Calculated properties

Ti4CoPd (P4/mmm) / DFT-PBEsol / volumetric mass density: 6.747 g/cm³ / average nearest-neighbor distance ⟨dNN⟩: 2.639 Å / cell parameter a: 2.988 Å / unit-cell parameter c: 9.840 Å / average nearest-neighbor distance at the 12-coordinate Pd site: 2.802 Å
SeO2 (P2_12_12_1, No. 19), +3.6% shear deformation between [100] and [001] / DFT (LDA) / theoretical energy band gap: 3.38 eV
InAl2Ga2N3As2 (Cm, No. 8) / SevenNet-l3i5 (machine-learned potential) / bulk modulus K: 88 GPa
CsSrCO3F (P-6m2, No. 187) / DFT (LDA) (remark: doubtful) / reciprocal of the direction-averaged inverse hole effective mass: 2.041 m_0
Si6H18F2N2Pd (C2/m, No. 12) / rVV10 / E_f: -0.24 eV atom⁻¹
Sn3CoNi12 (P4/mmm, No. 123) / DFT-PBEsol / average volume per atom: 11.9 Å³ per atom
SrLa4Mg (P4/mmm, No. 123) / WC / average volume per atom: 35.5 Å³ per atom
CrFe5Pd2 (I4/mmm, No. 139) / DFT-PBEsol (remark: doubtful) / near-Fermi-level density of states (DOS, window half-width ≈ 0.2 eV): 0.956 states/eV per atom / spin polarization near EF: -18.99 % / largest on-site spin moment: 2.148 μ_B / magneto-crystalline anisotropy energy per atom (positive values indicate an easy axis): 0.092 meV per atom / magnetocrystalline anisotropy energy density (positive for an easy axis): 1.244 MJ/m³ / mL (most magnetic element): -0.014 μ_B
Ni2AgSn (F-43m, No. 216) / DFT-PBEsol / average volume per atom: 14.3 Å³ per atom
Ba2NbMoO6 (Fm-3m, No. 225) / MACE-MPA-0 (machine-learned potential) (remark: not the ground state) / longitudinal acoustic velocity (polycrystalline average): 6.094 km s⁻¹ / isotropic aggregate VS: 3.303 km s⁻¹ / elastic Debye temperature θD: 449.4 K
Ga3S4 (C2/m, No. 12) / DFT-r2SCAN / theoretical energy band gap: 0.00 eV
Sr2Ge3S8 (C2/m) / DFT-PBEsol / E_f: -0.79 eV atom⁻¹
SrMgPd2Cd (I-4m2, No. 119) / DFT-HSE06 / bulk modulus K: 60 GPa
SrLaSn4 (P2/m) / MACE-MPA-0 (machine-learned potential) / GH: 11.91 GPa / E_Hill: 32.69 GPa / Hill-averaged Poisson ratio: 0.372 / longitudinal acoustic velocity (polycrystalline average): 3.079 km s⁻¹ / isotropic aggregate VS: 1.391 km s⁻¹ / elastic Debye temperature θD: 147.8 K
GaAl2P3 (P3m1, No. 156), +0.8% uniaxial deformation along [0001] / DFT-r2SCAN / average transverse strain: -0.153 %
C6H4ClNO2 (P1), at 2 GPa / HSE06+D3(BJ) / theoretical energy band gap: 4.09 eV
Zn5HgSe3Te3 (P3m1), +6.75% shear strain between [11-20] and [1-100] / B3LYP / theoretical energy band gap: 1.26 eV
Sc3Ni2Al (P4/mmm) / DFT-HSE06 / bulk modulus K: 100 GPa
Li2SiSe3 (Cc, No. 9) / DFT (LDA) (remark: doubtful) / reciprocal of the direction-averaged inverse hole effective mass: 0.606 m_0
CsAgAu2Se2 (C2/c, No. 15) / DFT-r2SCAN / average volume per atom: 32.0 Å³ per atom
Ga2PAs (Cm, No. 8), +2% equibiaxial strain in (010) / DFT-r2SCAN / average volume per atom: 22.1 Å³ per atom
Mn2NiMoO6 (R3, No. 146) / DFT-HSE06 (remark: doubtful) / largest on-site spin moment: 4.422 μ_B
L10 FePt (P4/mmm) / r²SCAN-L / E_f: -0.23 eV atom⁻¹; vs measured: formation enthalpy = -45.9 kJ/mol (give or take 0.02)
Fe3Si4 (C2/m, No. 12), ISPIN = 1 / DFT-r2SCAN (remark: doubtful) / relative energy vs. the run started from ferromagnetic order: 256.6 meV per Fe atom